Computed values

## CuAg3Br4 (space group Pm-3m, no. 221)
GFN1-xTB (tight binding) results
remark: doubtful: the cell and its end members may not have kept one structure
energy of mixing ΔE_mix (reference states: AgBr and CuBr, both in space group Fm-3m): 30.09 meV atom⁻¹

## AlB2-type LuB2
DFT (LDA) results
bulk modulus: 200 GPa

## ZnSiN2 (space group P3m1, no. 156)
DFT (PBEsol) results
directionally averaged hole effective mass (harmonic mean): 0.619 mₑ
Hill shear modulus: 94.31 GPa
Young's modulus E in the Hill approximation: 241.6 GPa
c11: 319.3 GPa
c12: 125.3 GPa

## 3C-SiC (space group F-43m, no. 216), under biaxial strain of +0.5% in the (001) plane
DFT (PBEsol) results
wavenumber of the lowest-lying optical phonon at the Brillouin zone centre (negative if imaginary): 781.3 cm⁻¹

## IrCuAl2 (space group P4/mmm, no. 123)
DFT (LDA) results
c13: 162.7 GPa
c33: 233.8 GPa
c44: 121.5 GPa
ν (Hill average): 0.307
longitudinal acoustic velocity (polycrystalline average): 5.522 km s⁻¹
aggregate shear-wave velocity VS: 2.915 km s⁻¹

## zinc-blende ZnS
PBE0@PBE results
computed direct gap Eg,dir: 4.173 eV
measured: band gap = 3.54 eV (β, 300 K)

## AgMo (space group Cmme, no. 67)
PET-MAD-S 1.6 (machine-learned potential) results
formation enthalpy: 0.26 eV/atom

## zinc-blende CdS, under biaxial strain of +4.5% in the (001) plane
DFT (PBEsol) results
average volume per atom: 25.2 Å3/atom
measured: unstrained CdS (F-43m): volume = 24.81 Å³/atom (diffraction)

## rock-salt NaBr (space group Fm-3m), at 1 GPa
DFT (LDA) results
average volume per atom: 23.6 Å3/atom
measured: NaBr (Fm-3m) at ambient pressure: volume = 26.64 Å³/atom (diffraction)

## ZrVC2 (space group R3m)
MACE-MPA-0 (machine-learned potential) results
formation enthalpy: -0.10 eV/atom

## hcp Li (space group P63/mmc, no. 194), uniaxial strain ε = +3% along [0001]
MEAM (force field) results
strain energy: 1.410 meV atom⁻¹
uniaxial stress σ (positive in tension): 0.713 GPa

## perovskite KMgH3, uniaxial strain ε = -1.5% along [111]
mBJ results
computed direct gap Eg,dir: 6.506 eV

## rock-salt SrS (space group Fm-3m), -0.75% biaxial strain in the (001) plane
DFT (PBE) results
remark: doubtful
electron band mass: 0.41 mₑ

## wurtzite GaN, constrained to the AlN lattice
PBE0 results
computed direct gap Eg,dir: 4.575 eV
measured: unstrained GaN (2H, P63mc): band gap = 3.39 eV (direct)

## InAlP2 (space group P3m1), -4.5% biaxial strain in the (0001) plane
SCAN results
computed VBM–CBM gap: 1.23 eV
measured: In0.5Al0.5P (zincblende random alloy, F-43m): smallest direct gap = 2.6 eV (film, low-temperature optical absorption)

## K4ZnAs2 (space group R-3m, no. 166), under biaxial strain of -1% in the (0001) plane
DFT (PBEsol) results
remark: without LO-TO splitting
ω_max(Γ): 324 cm⁻¹

## zinc-blende ZnSe (space group F-43m, no. 216), under biaxial strain of +1% in the (111) plane
DFT (PBEsol) results
aggregate shear-wave velocity VS: 2.326 km s⁻¹
elastic-constant Debye temperature TD: 273.5 K
measured: unstrained ZnSe (F-43m): transverse speed of sound = 2.46 km/s, Debye temperature = 270 K (calorimetric, T to 0 limit, from fit to heat capacity data)

## wurtzite MgSe (space group P63mc), at 3 GPa
DFT (PBEsol) results
relative change in volume ΔV/V0: -5.431 %

## AlB2-type YB2 (space group P6/mmm, no. 191), under biaxial strain of +1.5% in the (10-10) plane
DFT (r2SCAN) results
average volume per atom: 12.5 Å3/atom
measured: unstrained YB2 (P6/mmm): volume = 11.98 Å³/atom (diffraction)

## BaAlGeH (space group P3m1, no. 156), under biaxial strain of +1% in the (0001) plane
CHGNet 0.3.0+D3(BJ) (machine-learned potential) results
average volume per atom: 20.8 Å3/atom
measured: unstrained BaAlGeH (P3m1): volume = 21.32 Å³/atom (300 K, diffraction)

## KLaS2 (space group R-3m, no. 166)
PET-OMAD-S (machine-learned potential) results
average volume per atom: 28.3 Å3/atom
measured: volume = 28.79 Å³/atom (300 K, diffraction)

## cubic AlAs, at 4 GPa
PBE+rVV10L results
computed VBM–CBM gap: 1.33 eV
measured: AlAs (zinc blende, F-43m) at ambient pressure: band gap = 2.2 eV (300 K)

## B2 RuAl
DFT (PBEsol) results
cell parameter a: 2.975 Å
mass density: 8.072 g/cm3
avg. NN distance rNN: 2.577 Å
shortest Al–X distance (X in the first shell): 2.577 Å
longest Al–X distance (X = first-shell neighbor): 2.577 Å
measured: a = 2.992 Å (diffraction), density = 7.95 g/cm³ (B2)

## AgCuPt (space group F-43m, no. 216)
EAM (force field) results
wavenumber of the lowest-lying optical phonon at the Brillouin zone centre (negative if imaginary): 134.9 cm⁻¹